At the r2SCAN level, SnPt5Sb [#123] (pressure: 3 GPa) shows a mean atomic volume of 17.4 Å³/atom. According to r2SCAN, Ga5CoU [#123] (+2% strain applied along the [001] axis) has a mean atomic volume of 16.9 Å³/atom. In the lab, unstrained Ga5CoU (P4/mmm) shows a volume of 17.24 Å³/atom (diffraction). At the PBEsol level, cubic In2Ge2O7 (uniaxial ε_[110] = +2.4%, ε_⊥ = 0) shows an energy relative to the unstrained structure of 5.172 meV per atom and a σ_uniaxial (tensile > 0) of 6.992 GPa. At the MN15-L level, AlNaSe2 [#122] shows a m_h* (harmonic average over directions) of 0.654 m_e. At the DD-r2SCANH level, AlCuS2 [#84] shows a calculated direct band gap of 5.322 eV. Experimentally, AlCuS2 (chalcopyrite, I-42d) has a band gap of 3.5 eV (direct). At the PBEsol level, V3Co7 [C2/m] (+1% biaxial strain in the (100) plane, other dimensions held) shows a density of states N(E) averaged over approximately E_F ± 0.2 eV of 0.995 states/eV per atom, an energy relative to the unstrained structure of 4.035 meV per atom and a mean in-plane stress (negative in compression) of 5.977 GPa. At the PBEsol+DMFT level, BaFeGeO6 [P312] shows a maximum dynamically screened moment of a d shell in the paramagnetic state of 2.223 Bohr magnetons and a maximum instantaneous local moment of a d shell of 2.697 Bohr magnetons. At the optB88-vdW level, TiSi3O8 [#10] (biaxially strained by +1.5% in the (001) plane) shows a mean atomic volume of 8.8 Å³/atom.